Computed values

Crystal  Symmetry  System  Method  Remark  Result  lab value
cadmium monosulfide  #5  -  rVV10  -  volume 23 Å³/atom  CdS (F-43m): volume 24.81 Å³/atom (diffraction)
P4Sn3  #215  -  r²SCAN  -  formation energy 0.0 eV/atom  -
BrInO4Sb2  #123  -  LDA  -  formation energy -1.6 eV/atom  -
HfSn2V5  #115  -  r²SCAN  -  volume 16 Å³/atom  -
Al3CoTi2  #166  -  optB88-vdW  -  density of states within about 0.2 eV of the Fermi level 1.045 states/eV per atom  -
TiCo2Ga  Fm-3m  +1.5% biaxial strain in the (001) plane  GGA-PBEsol  without LO-TO splitting  highest zone-center phonon 278 cm-1  -
AgZn2Zr  #38  -  LDA  -  density of states within about 0.2 eV of the Fermi level 0.486 states/eV per atom; mean Fermi velocity 4.998 10⁵ m/s  -
Ga2LaSi2Y  #164  -  PET-OMat-S (machine-learned potential)  -  formation energy -0.7 eV/atom  -
NiPSr2  #38  -  SevenNet-0 (machine-learned potential)  -  shear modulus (Hill average) 16.63 GPa; Young's modulus (Hill average) 43.30 GPa; Poisson's ratio (Hill average) 0.302; longitudinal speed of sound in a polycrystal 3.740 km/s; transverse speed of sound in a polycrystal 1.991 km/s; elastic Debye temperature 222.9 K  -
HfInZr  #129  (110) in-plane biaxial strain of -1.2%  PET-OMat-S (machine-learned potential)  -  volume 23 Å³/atom  -
As4In6PSb  #156  -  GGA-PBEsol  -  volume 29 Å³/atom  -
Ba2HfZrN4  I-4  -  MACE-MPA-0+D3(BJ) (machine-learned potential)  -  volume 19 Å³/atom  -